orthorhombic TaTiO$_{4}$ [Cmmm], uniaxial strain ε = -3% along [010] by CHGNet 0.3.0 (machine-learned potential) -> volume 11.3 Å3/atom
rhombohedral NbVCB [R3m] by r2SCAN+rVV10 -> volume 10.5 Å3/atom
CoP4 [Immm], at 6 GPa by PBEsol -> volume 13.2 Å3/atom
tetragonal AlGaP$_{2}$ [P$\bar{4}$m2], (100) biaxial strain, ε = -2.4% by RPBE+D3 -> volume 20.2 Å3/atom
Cu2As2O7 [C2/m] by PBE -> volume 13.3 Å3/atom [lab value: Cu2As2O7 (C2/c): volume = 12.40 Å³/atom (293 K, diffraction)]
monoclinic Pd$_{4}$ZrCaP$_{4}$ [C2/m], (100) biaxial strain, ε = +0.5% by r2SCAN -> volume 16.1 Å3/atom
HfO2 [P42/nmc] by BLYP -> volume 11.8 Å3/atom [lab value: HfO2 (P21/c): volume = 11.53 Å³/atom (diffraction)]
hexagonal TaMoTe$_{4}$ [P$\bar{6}$m2] by LDA -> volume 24.5 Å3/atom
orthorhombic Zr$_{5}$SnBa$_{4}$O$_{15}$ [Cmmm] by PBE -> volume 15.0 Å3/atom
tetragonal Al$_{2}$BiLaO$_{6}$ [I$\bar{4}$2m] by CHGNet 0.3.0 (machine-learned potential) -> volume 11.1 Å3/atom
rhombohedral As$_{2}$AlN$_{3}$ [R3] by PBEsol -> volume 13.1 Å3/atom
rhombohedral AuLi$_{3}$O$_{2}$ [R$\bar{3}$c] by MACE-MPA-0+D3(BJ) (machine-learned potential) -> volume 11.2 Å3/atom
trigonal InB$_{2}$N$_{3}$ [P3m1] by rev-vdW-DF2 -> volume 10.8 Å3/atom
WTi3S3Se5 [Pm] by PBE+D3(BJ) -> volume 19.7 Å3/atom
monoclinic Sn$_{3}$GeSi$_{2}$N$_{8}$ [Pm], P = 2 GPa by r2SCAN -> volume 13.3 Å3/atom
rhombohedral Li$_{2}$SbNbO$_{6}$ [R$\bar{3}$] by CHGNet 0.3.0 (machine-learned potential) -> volume 11.0 Å3/atom
tetragonal TaFeBa$_{2}$O$_{6}$ [P4/mmm], uniaxial strain ε = +2.4% along [100] by PBE (remark: not the ground state) -> volume 14.0 Å3/atom
trigonal AlGaAs$_{2}$ [P3m1] by SevenNet-0+D3(BJ) (machine-learned potential) -> volume 22.9 Å3/atom
rhombohedral InScN$_{2}$ [R$\bar{3}$m], uniaxial strain ε = -2.25% along [0001] by PBEsol -> volume 11.7 Å3/atom
orthorhombic Zn$_{3}$HgSe$_{2}$Te$_{2}$ [Pmm2], uniaxial strain ε = +1.5% along [100] by Stillinger-Weber (force field) -> volume 26.9 Å3/atom
tetragonal CoAgCaAs$_{2}$ [I$\bar{4}$m2], (110) biaxial strain, ε = -2.25% by PBEsol (remark: not the ground state) -> volume 17.9 Å3/atom
trigonal Ge$_{3}$Sn [P$\bar{3}$m1], (0001) biaxial strain, ε = -1.6% by GFN1-xTB (tight binding) -> volume 25.8 Å3/atom
GeSb2Se2Te2 [R-3m], at 3 GPa by PBE -> volume 26.4 Å3/atom
TaVS5 [I4mm], at 2 GPa by PET-OMAD-S (machine-learned potential) -> volume 29.5 Å3/atom